Calculated properties

GeO6Si2 (space group C2), +0.5% equibiaxial strain in (001)
functional: WC
calculated smallest direct gap: 4.735 eV

In3ScO6 (space group R3)
functional: HSE06
calculated smallest direct gap: 3.550 eV

Mo2S2SeTe (space group P3m1), -2% [0001] uniaxial strain
functional: PBE0@PBE
calculated smallest direct gap: 1.766 eV

GeHfN2 (space group R-3m)
functional: r²SCAN+rVV10
calculated smallest direct gap: 1.447 eV

K2Li3GaO4 (space group P21/c), +1.6% biaxial strain in the (001) plane, other dimensions held
functional: HSE06@PBE
calculated smallest direct gap: 4.915 eV

CH (space group P-3m1), [11-20], [1-100] shear strain component = +1.5%
functional: GW (G₀W₀@PBE)
calculated smallest direct gap: 5.660 eV

Sn2ZrTiO6 (space group P4mm)
functional: PBE
calculated smallest direct gap: 2.348 eV

2H-tungsten(IV) selenide (space group P63/mmc), -2.4% equibiaxial strain in (0001)
functional: GFN1-xTB (tight binding)
calculated smallest direct gap: 1.942 eV
expt.: unstrained WSe2 (P63/mmc): smallest direct gap = 1.62 eV (300 K, piezoreflectance)

CdGeO3 (cadmium metagermanate) (space group R-3c), -1% equibiaxial strain in (0001)
functional: HSE06@PBE
calculated smallest direct gap: 2.848 eV

quartz-type boron orthophosphate (space group P3121), +3% (0001) biaxial strain, out-of-plane dimension fixed
functional: PBEsol
calculated smallest direct gap: 6.944 eV

BaO6SrZr2 (space group P4/mmm), +0.75% [100] uniaxial strain
functional: PBE0@PBE
calculated smallest direct gap: 6.104 eV

GeS (germanium(II) sulfide) (space group R3m), -0.75% equibiaxial strain in (0001)
functional: GW (G₀W₀@PBE)
remark: doubtful: the step to a band edge, which was taken from another method's bands, may not hold here
calculated smallest direct gap: 0.295 eV
expt.: unstrained GeS (Pnma): smallest direct gap = 1.6 eV (single crystal, room-temperature absorption)

Al2GaP3 (space group Cc), +1.2% equibiaxial strain in (010)
functional: HSE06@PBE
calculated smallest direct gap: 2.726 eV

AsGa2P (space group Cm), +3% [100] uniaxial strain
functional: HSE06@PBE
calculated smallest direct gap: 1.651 eV
expt.: GaP0.5As0.5 (alloy, F-43m): smallest direct gap = 2.04 eV (polycrystal, 1e+17 carriers per cm³, 300 K, electroreflectance)

Ge4Si7Sn (space group Cm), +2.25% [010] uniaxial strain
functional: GFN1-xTB (tight binding)
calculated smallest direct gap: 0.332 eV

wurtzite cadmium(II) telluride, uniaxial ε_[1-100] = +1.5%, ε⊥ = 0
functional: r²SCAN0
calculated smallest direct gap: 2.547 eV
expt.: CdTe (P63mc): band gap = 1.47 eV (film, UV-Vis absorption)